Computed values

At the PET-OMAD-S (machine-learned potential) level, VNbGe4 in C2/m shows a formation energy of -0.28 eV/atom.
According to BEEF-vdW, Au6 Ta1 V1 in Cmmm has a formation energy of 0.08 eV/atom.
At the DFT-LDA level, Au1 Pd1 Zn10 in C2/m shows a density of electronic states g(E) within roughly 0.4 eV on either side of the Fermi level of 0.223 states/eV per atom.
At the r2SCAN+D4 level, CsKTe in R-3m shows a total (electronic + ionic) dielectric constant of 5.8.
According to vdW-DF3-opt2, AgCd2GaSe4 in I-42m has a formation energy of -0.51 eV/atom.
According to DFT (PBEsol), ordered Ba0.5Sr0.5Ca2LaNi in I4/mmm has a volume per atom of 34.9 Å³ per atom.
At the DFT (r2SCAN) level, Al3 As1 P1 Sb1 in Cm shows a calculated E_g^dir of 1.222 eV.
At the DFT (PBEsol) level, ordered Si0.5Ge0.375Sn0.125 in P3m1 shows a formation energy of 0.08 eV/atom.
At the hybrid DFT (HSE06) level, Al2 As3 P1 Sr3 in C2 (remark: without LO-TO splitting) shows a highest phonon wavenumber at q = 0 (without LO–TO splitting) of 393 cm^-1.
According to DFT-LDA, delafossite CuGaO2 in R-3m (+0.8% strain applied along the [0001] axis) has a softest optical mode frequency at q = 0 (negative if unstable) of 135.4 cm^-1, an average electronic part of the relative permittivity of 6.017, a directionally averaged long-wavelength refractive index of 2.453 and an extraordinary minus ordinary refractive index of -0.305.
At the rVV10 level, TiSnPtS6 in P3m1 shows a formation energy of -0.78 eV/atom.
According to DFT (PBEsol), Pt1 Sn1 Zn1 in F-43m has a formation energy of -0.45 eV/atom.
According to DFT-LDA, Zn4SSe3 in P3m1 (-1.5% biaxial strain in the (0001) plane) has an energy difference ΔE with respect to the unstrained lattice of 4.512 meV/atom and an average in-plane normal stress (+ tensile, − compressive) of -2.334 GPa.
At the DFT (PBEsol) level, BeTe in F-43m (+0.5% biaxial strain in the (111) plane) shows a volume per atom of 22.2 Å³ per atom.
At the DFT (r2SCAN) level, 3C-SiC in F-43m (ε_biax = +4.5% in the (111) plane) shows an a of 4.477 Å, a theoretical density of 2.973 g/cc, a mean nearest-neighbour (NN) spacing of 1.890 Å, a d_min(Si–first shell) of 1.890 Å, a longest center-to-vertex distance in the Si coordination polyhedron of 1.955 Å and an out-of-plane strain normal to (111) of -0.756 %. When unstrained SiC (cubic, F-43m) is measured, a = 4.348 Å. When unstrained SiC (β (3C), F-43m) is measured, the density is 3.21 g/cm³ (293 K).
At the PET-MAD-S 1.6 (machine-learned potential) level, Ag2 Cl6 Ra1 in Immm (remark: without LO-TO splitting) shows a highest phonon wavenumber at q = 0 (without LO–TO splitting) of 289 cm^-1.
At the PET-OMat-S (machine-learned potential) level, Hf1 Ni2 Si2 in I4/mmm shows a softest optical mode frequency at q = 0 (negative if unstable) of 132.2 cm^-1.
At the DFT (r2SCAN) level, Mo2 W1 in Cmme shows an EPC constant λ of 0.366 and an electron MFP at room temperature of 13.45 nm.
According to DFT (r2SCAN), Al1 Nb1 Ni6 in P-6m2 has a formation energy of -0.32 eV/atom.
At the HISS level, MgCr2SnO6 in R3 (on the lattice of MnCr2SnO6) shows a calculated E_gap of 5.48 eV.
At the DFT (r2SCAN) level, Mn2CoSn in F-43m (+2% biaxial strain in the (111) plane, other dimensions held) (remark: doubtful: a reported test of magnetic order or of stability may not show what is said of it) shows a net magnetization of 2.25 Bohr magnetons per atom. Experimentally, unstrained Mn2CoSn (F-43m) has a saturation moment per atom of 0.745 μB (polycrystal, 5 K, SQUID).
According to SevenNet-l3i5 (machine-learned potential), KAgO2 in C2/c (remark: without LO-TO splitting) has a highest phonon wavenumber at q = 0 (without LO–TO splitting) of 578 cm^-1.
At the DFT (r2SCAN) level, Pb1 Sn1 Ti2 Zr2 in I4mm shows a volume per atom of 21.3 Å³ per atom.
According to PET-OMAD-S (machine-learned potential), ordered In0.5Al0.5Sb in R3m (ε_biax = -0.75% in the (0001) plane) has an energy difference ΔE with respect to the unstrained lattice of 1.153 meV/atom and an average in-plane normal stress (+ tensile, − compressive) of -0.746 GPa.